RS-DDH predicts that wolframite-type magnesium tungstate ([010] axis strained uniaxially by -1%) has a calculated minimum direct energy gap of 5.609 eV. Experiment gives MgWO4 (P2/c) an optical gap of 4.17 eV (at an unstated temperature, by ultraviolet–visible spectroscopy, on a sample made by solid-state reaction). SCAN gives La4SnSiGe4 in P4/m (remark: doubtful) a mean density of states in a window of roughly ±0.2 eV centred on EF of 0.434 states/eV per atom. DFT-r2SCAN gives CsTaSb2O8 in C2/m a D_calc of 4.853 g/cm³, an average nearest-neighbor distance of 1.981 angstrom, a cell length a of 9.019 angstrom, a b of 5.760 angstrom, a c-axis lattice parameter of 9.058 angstrom and a conventional unit-cell parameter β of 94.70 deg. r2SCAN+D3(BJ)+SOC gives C2H6Se6 in P2_1/c a direction-averaged hole mass mh (harmonic mean) of 2.065 m_e. PET-OMat-S (machine-learned potential) predicts that the barium gold silver germanide Ba2AuAg3Ge4 in P-4m2 has a volume per atom of 23.8 Å^3/atom. DFT-PBEsol gives Ga3PAs2 in I-4m2 a calculated minimum direct energy gap of 0.843 eV. r2SCAN+SOC predicts that the palladium silicide Pd6Si in P4/mmm has a volume per atom of 15.1 Å^3/atom. PBE0 predicts that Pb5ZnSTe5 in P3m1 has a calculated minimum direct energy gap of 2.114 eV. DFT-PBEsol gives Pd2CrTe4 in C2/m (spins up-down-up-down) an average nearest-neighbor distance of 2.677 angstrom. DFT (LDA) predicts that the strontium nickel copper silicide SrNiCuSi in R3m has a mean density of states in a window of roughly ±0.2 eV centred on EF of 0.465 states/eV per atom and a ⟨vF⟩ of 5.578 10⁵ m/s. OFR2 gives Sr3BiO6 in R-3 (+1% uniaxial strain along [0001], other dimensions held) (remark: doubtful: the average over energy may be far from the value at the Fermi level itself, and can even change the other way) a mean density of states in a window of roughly ±0.2 eV centred on EF of 1.204 states/eV per atom. r2SCAN+rVV10 predicts that TaSn2S3Se3 in P3m1 (at the lattice parameters of TaPt2S3Se3) has a mean density of states in a window of roughly ±0.2 eV centred on EF of 0.218 states/eV per atom. DFT-r2SCAN gives Sn2Ge5Te7 in R-3m (remark: doubtful: the gap is so narrow that the bands may be crossed or inverted) a calculated band-gap energy of 0.04 eV. DFT-r2SCAN gives EuZnSbF in P4/nmm a volume per atom of 21.2 Å^3/atom. PET-OMat-S (machine-learned potential) gives PdAu2In6 intermetallic in C2/c a B0 of 59 GPa. DFT-PBEsol predicts that the nickel thallium fluoride NiTl2F6 in P-3m1 has a C33 of 39.05 GPa and a C44 of 6.54 GPa.